{"compound": "fcc Ir", "space_group": "Fm-3m, no. 225", "method": "DFT (PBEsol)", "volume [Å³ per atom]": 14.1, "expt.": "volume 14.15 Å³/atom (diffraction)"}
{"compound": "In2Se5Sn", "space_group": "P1, no. 1", "method": "DFT (PBEsol)", "volume [Å³ per atom]": 32.0}
{"compound": "BiInS6Sb2", "space_group": "Imm2, no. 44", "method": "PET-OMAD-S (machine-learned potential)", "volume [Å³ per atom]": 22.6}
{"compound": "CsLiMnTe2", "space_group": "I-4m2, no. 119", "method": "PET-OMat-S (machine-learned potential)", "remark": "not the ground state", "volume [Å³ per atom]": 33.5}
{"compound": "Cl6HfLi2", "space_group": "R-3, no. 148", "system": "uniaxially strained by -2% along [11-20]", "method": "HSE06+D3", "volume [Å³ per atom]": 22.7}
{"compound": "Eu4SeTe3", "space_group": "R-3m", "method": "DFT (PBEsol)", "volume [Å³ per atom]": 31.0}
{"compound": "Ta2Pd", "space_group": "Fmmm", "method": "PET-MAD-S 1.6 (machine-learned potential)", "volume [Å³ per atom]": 16.7}
{"compound": "Al2As4In4NSb", "space_group": "Pm, no. 6", "system": "uniaxially strained by +1% along [100]", "method": "r2SCAN+SOC", "volume [Å³ per atom]": 25.1}